formula; symmetry; theory; remark; formation energy [eV per atom]; lab value
Y7ScO12; Pm; DFT (PBEsol); -; -3.53; -
TaW3Mo8; #71; DFT (PBEsol); -; -0.05; -
ordered In0.2Al0.8As0.2Sb0.8; #44; r2SCAN meta-GGA; -; -0.30; -
potassium thiogallate (KGaS2); #33; MACE-MPA-0 (machine-learned potential); -; -1.00; -
α-RuP4; P21/c; DFT (PBEsol); -; -0.51; -
Zr8Ni; I4/mmm; PET-OMat-S (machine-learned potential); -; 0.01; -
Ca8Rh; #225; DFT-LDA; doubtful: it includes the strain energy of another functional's geometry; -0.11; -
BeZnTe2; #26; PET-MAD-S 1.6 (machine-learned potential); -; -0.52; -
potassium uranate (K2UO4); #139; r2SCAN meta-GGA; -; -2.85; formation enthalpy -1921.3 kJ/mol (298 K)
BaAg2SiSe4; #121; DFT (PBEsol); -; -0.77; -
SrCa4Ag2; #11; MS0; doubtful: it includes the strain energy of another functional's geometry; -0.19; -
Ta5Ga3; #140; DFT (PBEsol); -; -0.29; formation enthalpy -226.4 kJ/mol (powder, direct synthesis calorimetry at 1373 K)
Hg8Zn4Se6Te3S3; Cm; r2SCAN meta-GGA; -; -0.37; -
Ca3ZnN; #221; HSE06 hybrid DFT; -; -0.46; -
AgHS; #39; r²SCAN+D3(BJ); -; -0.16; -
ordered Sr0.5Ca1.5PtCuAl4; #8; r²SCAN+SOC; doubtful: it includes the strain energy of another functional's geometry; -0.63; -
Ba2SiSe4; #11; HSE06 hybrid DFT; -; -1.65; -
Pd3Au3InSb; Pm; DFT (PBEsol); -; -0.26; -
La3Ni4Si2; #12; DFT-LDA; doubtful: it includes the strain energy of another functional's geometry; -0.58; -
Ta4Nb5Rh; P4/mmm; r²SCAN+rVV10; doubtful: it includes the strain energy of another functional's geometry; -0.10; -
Y8TeSeS6; Immm; DFT-LDA; doubtful: it includes the strain energy of another functional's geometry; -2.22; -
ordered GaP0.2As0.6Sb0.2; #160; HSE06 hybrid DFT; doubtful: it includes the strain energy of another functional's geometry; -0.40; -
InNbO3; #148; rVV10; -; -2.28; -
Ta4Co3IrGe4; #160; r2SCAN meta-GGA; -; -0.14; -
Pt2Ni2CuRu3; I4mm; MACE-MPA-0 (machine-learned potential); -; 0.10; -
ordered In0.5Ga0.5S0.5Se0.5; #160; PET-OMat-S+D3(BJ) (machine-learned potential); -; -0.56; -
Cr2Rh3Zn; #123; DFT (PBEsol); -; -0.07; -
YClBr2; #12; optPBE-vdW; doubtful: it includes the strain energy of another functional's geometry; -2.34; -
Au3Ag4; #12; optB86b-vdW; doubtful: it includes the strain energy of another functional's geometry; 0.00; -
HgSn3SbAs; #11; DFT (PBEsol); -; -0.02; -
ordered YIn0.25Ga0.75Al2; #139; DFT-LDA; doubtful: it includes the strain energy of another functional's geometry; -0.49; -
ZrNiCu4; #216; r2SCAN meta-GGA; -; -0.16; -